Computed values

When Cs1 F6 Ti1 Tl1 (P3m1, #156) (ε = -3% along [11-20], all other strain components zero) is calculated with DFT (PBE) (remark: doubtful), the CBM effective mass is 7.29 m0. We ran DFT (PBE) on Cd3 Mn1 O4 (Pm-3m, #221) (uniaxial strain ∥ [001]: -4.5%) and found that its DOS within ~0.4 eV of E_F is 0.061 states/eV per atom and its maximum local spin moment is 4.342 μ_B. We ran DFT (PBEsol) on ordered Ge0.75Si0.25 (Cm, #8) (-3% (001) biaxial strain) and found that its average volume per atom is 21.3 Å3/atom. When Cd2 Hg2 S3 Se1 (P3m1, #156) (cell parameters taken from Hg2Zn2S3Se) is calculated with DFT (PBEsol), the theoretical band gap is 0.00 eV. When a sheet of TiSn3S8 (on the lattice of ZrSn3S8) is calculated with rSCAN, the ionization potential is 6.99 eV. When Cu2 Mg1 O4 (Fd-3m, #227) is calculated with DFT (PBE) (remark: doubtful), the relative total energy (I41/a phase taken as zero) is 77.65 meV per atom. We ran PET-OMat-S (machine-learned potential) on CdZnSeTe (Pmm2) and found that its min. optical phonon freq. at Γ (imag. as negative) is 47.05 1/cm. When ordered Sn0.25Ge0.375Si0.375 (Cm, #8) (uniaxial strain ∥ [100]: +2%) is calculated with DFT (PBEsol), the lattice constant a is 13.77 Å, the b-axis lattice constant is 4.089 Å, the lattice parameter c is 7.087 Å, the ρ is 4.565 g/cm3, the mean nearest-neighbor separation is 2.456 Å and the min. Ge–1NN distance is 2.418 Å. We ran Tersoff (force field) on ordered Ge0.25Si0.75 (P2/m, #10) (+1.6% (001) biaxial strain) and found that its min. optical phonon freq. at Γ (imag. as negative) is 129.7 1/cm. When CdPbTe2 (P3m1) is calculated with B3LYP, the theoretical band gap is 1.73 eV. When ordered W0.5Mo0.5N (Cc, #9) (ε_biax = -3% in the (001) plane, all other strains zero) is calculated with SevenNet-0 (machine-learned potential), the energy relative to the unstrained structure is 49.52 meV per atom and the avg. in-plane stress (+ = tension) is -26.41 GPa. We ran PET-OMat-S (machine-learned potential) on LiBeBi (P4/nmm) (remark: without LO-TO splitting) and found that its highest phonon wavenumber at q = 0 (without LO–TO splitting) is 437 1/cm. We ran PET-MAD-S 1.6 (machine-learned potential) on Pt4SiGe3 (Pm) (+1% biaxial strain in the (100) plane) and found that its average volume per atom is 16.3 Å3/atom. We ran DFT (PBE) on Pb4 Pd1 (Ccce, #68) (remark: doubtful) and found that its DOS within ~0.2 eV of E_F is 0.506 states/eV per atom. In the lab, HfO2 (P21/c) shows a volume of 11.53 Å³/atom (diffraction). We ran MACE-MPA-0+D3(BJ) (machine-learned potential) on anatase HfO2 (I41/amd) and found that its average volume per atom is 14.1 Å3/atom. We ran r2SCAN+D3(BJ) on an isolated sheet of Se1 Te1 W1 and found that its CBM effective mass is 0.36 m0. When Al1 Be3 (P-6m2, #187) is calculated with DFT (PBE) (remark: doubtful: it includes the strain energy of another functional's geometry), the formation energy is 0.34 eV per atom. As measured, GaPO4 (P3121) has a volume of 12.60 Å³/atom (173 K, diffraction). We ran DFT (PBE) on berlinite-type gallium phosphate and found that its average volume per atom is 13.6 Å3/atom. When lutetium fluoride (LuF3) (P-3m1, #164) (uniaxial strain ∥ [0001]: -2.4%) is calculated with SevenNet-0 (machine-learned potential), the average volume per atom is 13.5 Å3/atom. When CoSi2 (Fm-3m) at ambient pressure is measured, the volume is 12.87 Å³/atom (diffraction). We ran GFN1-xTB (tight binding) on fluorite-type cobalt disilicide (under 1.5 GPa pressure) and found that its average volume per atom is 13.6 Å3/atom. When Al1 Na1 Te2 (I4/mcm, #140) (-0.5% (001) biaxial strain) is calculated with DFT (PBEsol), the average volume per atom is 27.7 Å3/atom. When MgSn5O6 (P4mm) is calculated with HSE06@PBE, the theoretical band gap is 0.91 eV. In the lab, GaS (P63/mmc) shows a smallest direct gap of 3.05 eV. When β-gallium(II) sulfide (P63/mmc, #194) (relaxed from P63/mmc) is calculated with PBEsol+D3(BJ)+SOC, the theoretical minimum direct energy gap is 1.565 eV. We ran DFT (PBEsol) on ordered Ge0.5Si0.5O2 (P21, #4) and found that its min. Si–1NN distance is 1.619 Å and its maximum distance from Si to its first-shell neighbors is 1.631 Å. When Hf1 O4 W1 (Pc, #7) is calculated with r2SCAN meta-GGA, the lattice constant a is 5.022 Å, the b-axis lattice constant is 5.043 Å, the lattice parameter c is 5.290 Å, the ρ is 10.80 g/cm3, the mean nearest-neighbor separation is 2.047 Å and the lattice angle β of the conventional cell is 102.0 °. When Co2CCl2 (P-3m1) is calculated with rVV10, the min. optical phonon freq. at Γ (imag. as negative) is -109.9 1/cm. When Au1 Te2 Tl1 (I-4m2, #119) (-1.5% (001) biaxial strain) is calculated with DFT (PBEsol), the average volume per atom is 28.2 Å3/atom. When Fe3 Ni4 Pt1 (R-3m, #166) (+2.25% (0001) biaxial strain) is calculated with DFT (PBEsol), the lattice constant a is 5.158 Å, the lattice parameter c is 12.27 Å, the ρ is 10.53 g/cm3, the mean nearest-neighbor separation is 2.529 Å, the min. Fe–1NN distance is 2.529 Å and the maximum distance from Fe to its first-shell neighbors is 2.579 Å. We ran DFT-LDA on Lu1 N2 Y1 (P4/mmm, #123) and found that its average volume per atom is 13.3 Å3/atom. We ran DFT (PBE) on Cd1 Mg1 O4 Zn2 (Pm, #6) (ε_biax = +1.6% in the (001) plane, all other strains zero) and found that its mean nearest-neighbor separation is 2.041 Å, its min. Zn–1NN distance is 1.985 Å and its maximum distance from Zn to its first-shell neighbors is 2.061 Å. When Na1 Sb1 (P4/mmm, #123) (ε_biax = +2% in the (001) plane, all other strains zero) is calculated with PET-OMat-S (machine-learned potential), the energy relative to the unstrained structure is 4.815 meV per atom and the avg. in-plane stress (+ = tension) is 1.460 GPa. When Pt2NCl (P-4m2) (-1.6% biaxial strain in the (001) plane) is calculated with DFT (PBE) (remark: doubtful), the energy relative to the unstrained structure is 4.037 meV per atom.